Calculated properties

We ran PBE+D3(BJ) on HfS₄Sn (C2/m, #12) and found that its formation enthalpy is -1.07 eV per atom.
When N₅Nb₄V (P6̄m2, #187) (-2% biaxial strain in the (0001) plane) is calculated with PBEsol, the DOS near EF (about ±0.2 eV) is 0.123 states/eV per atom, the strain-induced change in total energy is 20.65 meV per atom and the avg. in-plane stress (+ = tension) is -16.38 GPa.
When rock-salt PbTe (Fm3̄m, #225) is calculated with SevenNet-0 (machine-learned potential), the VRH shear modulus G is 21.40 GPa, the Young's modulus (Voigt–Reuss–Hill average) is 53.96 GPa, the single-crystal elastic constant C11 is 97.86 GPa, the single-crystal elastic constant C12 is 7.41 GPa, the single-crystal elastic constant C44 is 12.29 GPa and the polycrystalline Poisson's ratio ν (Hill average) is 0.261. Experimentally, PbTe (Fm-3m) has a shear modulus of 22 GPa (cubic, polycrystal, 293 K, isotropic average from single-crystal data), a Young's modulus of 56 GPa (cubic, 293 K, polycrystal average from single-crystal data), a C11 of 105.3 GPa (altaite, 298 K), a C12 of 7.7 GPa (altaite, 298 K), a C44 of 13.43 GPa (altaite, 298 K) and a Poisson's ratio of 0.26.
When face-centered cubic Pt is calculated with r2SCAN, the DOS near EF (about ±0.2 eV) is 1.771 states/eV per atom, the mean carrier speed at the Fermi energy is 4.296 10⁵ m/s, the VRH shear modulus G is 51.44 GPa, the Young's modulus (Voigt–Reuss–Hill average) is 145.2 GPa, the single-crystal elastic constant C11 is 332.6 GPa and the single-crystal elastic constant C12 is 245.0 GPa. In the lab, Pt (Fm-3m) shows a shear modulus of 61 GPa (polycrystal, 291 K, pure, cast), a Young's modulus of 173 GPa (fcc, 293 K), a C11 of 347 GPa (fcc) and a C12 of 250.7 GPa (cubic, single crystal).
When cubic AsB (F4̄3m, #216) is calculated with LDA, the VRH shear modulus G is 132.6 GPa, the Young's modulus (Voigt–Reuss–Hill average) is 306.0 GPa and the polycrystalline Poisson's ratio ν (Hill average) is 0.154. Experiment gives it a shear modulus of 128 GPa (zinc blende, single crystal, from measured elastic constants), a Young's modulus of 388 GPa (cubic, single crystal) and a Poisson's ratio of 0.22 (cubic).
We ran MACE-MPA-0 (machine-learned potential) on Hf4Zr3Mn (Pmm2) and found that its formation enthalpy is 0.06 eV per atom.
When PtS₄W (P6̄m2, #187) (+1% biaxial strain in the (0001) plane) is calculated with PBE+D3(BJ), the DOS near EF (about ±0.2 eV) is 0.497 states/eV per atom, the strain-induced change in total energy is 1.925 meV per atom and the avg. in-plane stress (+ = tension) is 1.862 GPa.
When ordered Cd₀.₅Zn₀.₅WO₄ (P2, #3) is calculated with PBE (remark: doubtful), the electron effective mass m* is 1.69 mₑ.
We ran PBEsol on SnSiGe8C2 (Cm) (-0.8% biaxial strain in the (010) plane) and found that its DOS near EF (about ±0.4 eV) is 0.103 states/eV per atom, its strain-induced change in total energy is 1.544 meV per atom and its avg. in-plane stress (+ = tension) is -1.545 GPa.
We ran r2SCAN on GePb₂Pd₃ (R3̄m, #166) and found that its formation enthalpy is -0.25 eV per atom.
When alpha-Zr (P6₃/mmc, #194) (-0.5% uniaxial strain along [0001]) is calculated with PBE, the DOS near EF (about ±0.2 eV) is 1.018 states/eV per atom, the mean carrier speed at the Fermi energy is 2.887 10⁵ m/s, the strain-induced change in total energy is 0.266 meV per atom and the uniaxial stress (tension positive) is -0.579 GPa.
When a 2D sheet of Bi₅SbSeTe₈ (-2% biaxial strain in its plane) is calculated with r2SCAN, the IP is 5.32 eV.
We ran PBE on NiTi austenite and found that its K0 is 158 GPa. Experimentally, it has a bulk modulus of 140 GPa (B2).
When Al₃AsP₂ (P3m1, #156) (on the lattice of Ga3P2As) is calculated with PBEsol, the theoretical bandgap is 1.18 eV.
When ordered NbAs₀.₅P₀.₅ (Pc, #7) is calculated with r2SCAN, the lattice constant a is 4.807 Å, the unit-cell edge length b is 4.807 Å, the unit cell dimension c is 6.276 Å, the crystal density is 7.230 g/cm³, the nearest-neighbor distance averaged over all atoms is 2.565 Å and the conventional-cell β is 112.5 °.
We ran PBE on Ge₂NiPdPt₂Si₂ (Pm, #6) and found that its DOS near EF (about ±0.2 eV) is 0.293 states/eV per atom.
We ran HSE06@PBE on ordered In₀.₅Al₀.₁₂₅Ga₀.₃₇₅P₀.₇₅As₀.₂₅ (Pm, #6) (-1.6% biaxial strain in the (001) plane) and found that its theoretical bandgap is 0.86 eV.
We ran GFN1-xTB (tight binding) on WTiSe4 (P-6m2) (remark: doubtful: it relaxed to a cell whose proportions differ from the given one's by over 8%) and found that its DOS near EF (about ±0.2 eV) is 0.796 states/eV per atom.
When Se₂Ta (C2/m, #12) is calculated with LDA, the DOS near EF (about ±0.4 eV) is 0.401 states/eV per atom.
When MoOsTa₂ (Fm3̄m, #225) (-1.5% biaxial strain in the (001) plane) is calculated with PBE, the theoretical bandgap is 0.00 eV.
When a 2D sheet of SeSn is calculated with optB86b-vdW, the E_vac − E_CBM is 3.52 eV.
We ran PBE on rutile GeO2 (P42/mnm) (+1.5% biaxial strain in the (001) plane) and found that its strain-induced change in total energy is 3.560 meV per atom and its avg. in-plane stress (+ = tension) is 4.177 GPa.
We ran PBE on CaCoHg (Pmc2₁, #26) and found that its lattice constant a is 3.933 Å, its unit-cell edge length b is 8.642 Å and its unit cell dimension c is 8.360 Å.
When zinc-blende AlSb (+0.8% uniaxial strain along [110]) is calculated with GW (G0W0 from PBEsol), the theoretical bandgap is 1.63 eV. Experiment gives unstrained AlSb (sphalerite, F-43m) a band gap of 1.58 eV (300 K, indirect).